First-principles data

crystal  symmetry  system  functional  remark  result  expt.
tetragonal NdCo2Ge2  I4/mmm  -  DFT (PBEsol)  -  ρ 8.47 g/cm3; formation energy with respect to competing phases -65 meV/atom; density of states at the Fermi level 0.65 per eV per atom  -
Zn4B6O13  I-43m  -  r²SCAN+rVV10  -  volume per atom 9 Å^3/atom  volume = 9.08 Å³/atom (220 K, diffraction)
orthorhombic C2Cl4F2  Pnma  -  r²SCAN+D4  -  ρ 2.03 g/cm3; formation energy with respect to competing phases 40 meV/atom  -
tetragonal MgGa2Te4  I-4  -  HSEsol  -  volume per atom 31 Å^3/atom  -
B8O  Cm  -  r2SCAN meta-GGA  -  volume per atom 7 Å^3/atom  -
trigonal ZrTiAs2  P-3m1  -  r2SCAN meta-GGA  -  total magnetic moment per atom 0.0 Bohr magnetons per atom  -
trigonal SrCd2Sb2  P-3m1  -  r²SCAN+rVV10  -  total magnetic moment per atom 0.0 Bohr magnetons per atom  -
monoclinic Ti2VO4  C2/m  -  r²SCAN+U, quasi-harmonic to first order  -  average linear thermal expansion coefficient at 300 K (r2SCAN+U) 5.9 ×10⁻⁶ K⁻¹; mean linear thermal expansion coefficient from 300 to 1000 K calculated with r2SCAN+U 7.3 ×10⁻⁶ K⁻¹; mode-averaged Gruneisen parameter ⟨γ⟩ at T = 300 K calculated with r²SCAN+U 0.86; r2SCAN+U thermal pressure coefficient at 300 K 2.42 MPa/K  -
rhombohedral Ta2Cr2C3  R-3m  ISPIN = 1  r2SCAN meta-GGA  -  volume per atom 11 Å^3/atom  -
hexagonal Ga4Se3S  P6_3mc  temperature: 900, carriers: electrons, doping: 19  r²SCAN's bands with HSE06's correction to the gap (with spin-orbit coupling)  -  calculated band gap with SOC 1.96 eV  -
rhombohedral Tb7MnI12  R-3  -  r2SCAN meta-GGA  4f moments left out  total magnetic moment per atom 0.0 Bohr magnetons per atom  -
ilmenite-type CuVO3  R-3  temperature: 900, bands: hse06, carriers: holes, doping: 19  perturbation theory (r²SCAN+U)  -  ε_inf specified in the AMSET settings 11.8  -
MgZn2S3  Cmc21  (310) surface  r2SCAN meta-GGA  -  surface energy γ 0.5 J/m2  -
orthorhombic BaCdO2  Pnma  -  r²SCAN+rVV10  -  formation enthalpy -2.1 eV/atom  -
BaMg2Sn2  P4/nmm  -  r2SCAN meta-GGA  -  smallest principal value of the phonon-limited resistivity tensor at 300 K 37.01 μΩ-cm  -
orthorhombic Ti3Ta2B6  Cmmm  -  r2SCAN meta-GGA  -  modulus of rigidity (G) 224 GPa; elastic modulus 523 GPa  -
tetragonal Ca2TiO4  P4_122  -  r²SCANh  -  volume per atom 13 Å^3/atom  -
trigonal Fe5Si  P-3m1  -  phonons alone in PBEsol, with the spins held in order, at 300 K  -  mean free path of conduction electrons at 300 K limited by lattice vibrations alone 11.1 nm; phonon contribution to the electrical resistivity at 300 K 21.20 μΩ-cm  -
orthorhombic W2Mo3Si3 (100)  Ibam  -  r2SCAN meta-GGA  -  work function Φ 4.3 eV  -
zircon scandium vanadate  -  temperature: 300  r²SCAN+U  -  lattice thermal conductivity along the most conductive direction at 300 K (BTE, r2SCAN+U) 3.87 W/(m K); average lattice thermal conductivity of the isotopically pure crystal at 300 K (BTE, r2SCAN+U) 3.76 W/(m K); four-phonon scattering fraction for heat-carrying modes at 300 K from the Boltzmann transport equation with r2SCAN+U 15.1 %; Λ50 (r2SCAN+U phonon BTE, 300 K) 3.0 nm; r2SCAN+U phonon thermal conductivity in the a direction at 300 K from Boltzmann transport theory 3.87 W/(m K); lattice thermal conductivity along the b axis at 300 K (BTE, r2SCAN+U) 3.87 W/(m K)  -
BaB2S4  Cc  -  HSE06 hybrid DFT  -  calculated band-gap energy 3.6 eV  -
takedaite (tricalcium diborate)  -  temperature: 300  HSE06 hybrid DFT  -  BTE-calculated κ_latt in the direction of easiest heat flow at 300 K (DFT-HSE06) 1.74 W/(m K); mean phonon thermal conductivity κph at 300 K for isotopically pure material (Boltzmann transport, HSE06) 1.81 W/(m K); fraction of the scattering of heat-carrying phonons arising from four-phonon (4ph) processes in an HSE06 Boltzmann transport calculation at 300 K 25.0 %; κ-weighted median phonon MFP (HSE06, BTE, 300 K) 1.1 nm; phonon thermal conductivity along a at 300 K from the BTE with HSE06 force constants 1.74 W/(m K); κL along b at 300 K (BTE, HSE06) 1.74 W/(m K)  -
hexagonal ReOsC  P6_3mc  -  rev-vdW-DF2  -  total magnetic moment per atom 0.0 Bohr magnetons per atom  -
BiIn3S6  P21/m  -  r²SCAN's bands fitted to HSE06's (with spin-orbit coupling)  -  HSE06+SOC band gap of the bands used 2.30 eV  -
tetragonal CaRh2Si2  I4/mmm  -  r2SCAN meta-GGA  -  bulk modulus B0 131 GPa  -
reedmergnerite (NaSi3BO8)  -  -  r2SCAN meta-GGA  -  total magnetic moment per atom 0.0 Bohr magnetons per atom  -
tetragonal CaIr2GaSi (112)  P4/nmm  -  r2SCAN meta-GGA  -  surface energy γ 1.5 J/m2  -
tetragonal La3Ta2N6  I4/mmm  -  Eliashberg theory (on r²SCAN's linear response, with PBEsol's spin-orbit correction)  -  product λ⟨ω²⟩ of EPC constant and mean square phonon frequency in r2SCAN, with any SOC correction 563 meV²; electron-phonon-coupling-weighted log-average phonon energy 24.9 meV  -
LaCu7O12  Im-3  -  r²SCAN+U  -  total magnetic moment per atom 0.0 Bohr magnetons per atom  -
Cu11Mn13O32  C2/m  -  r²SCAN+U  -  calculated band-gap energy 0.0 eV  -
hexagonal LaGa2  P6/mmm  wavelength: 555, thickness: 200  DFT (PBEsol)  -  CIELAB b* -4; C* 4; solar absorptance of a flat surface 49 %; light transmittance τv of a layer of thickness 200 nm under daylight illumination 0.00 %; width of the photon-energy range with indefinite permittivity 0.00 eV; difference in reflectivity between polarization directions at a wavelength of 555 nm 6 points  -
LiSrAg2  P63/mmc  -  r²SCAN, from the Fermi surface  -  ⟨ħω_p⟩ 4.81 eV  -